Computed values

According to rigid-ion Morse (force field), magnesium metasilicate (MgSiO₃) [C2/m] has a G_Hill of 81.19 GPa, a Hill Young's modulus EH of 205.2 GPa, a polycrystalline Poisson's ratio ν (Hill average) of 0.264, an aggregate compressional wave velocity VP of 8.777 km s⁻¹, a transverse acoustic velocity vT in polycrystalline form of 4.972 km s⁻¹ and a θD from the mean sound velocity of 760.2 K. Measurements on MgSiO3 (Pbca) find a Poisson's ratio of 0.215 (295 K, Voigt-Reuss-Hill average of measured elastic constants). Measurements on MgSiO3 (enstatite, Pbca) find a Debye temperature of 731 K (298 K, from elastic constants, from room-temperature elastic moduli). Measurements on MgSiO3 (perovskite, Pnma) find a shear modulus of 184.2 GPa (298 K, Voigt-Reuss-Hill average), a longitudinal speed of sound of 10.94 km/s (298 K) and a transverse speed of sound of 6.69 km/s (298 K). Measurements on MgSiO3 (phase not stated) find a Young's modulus of 90 GPa (ceramic).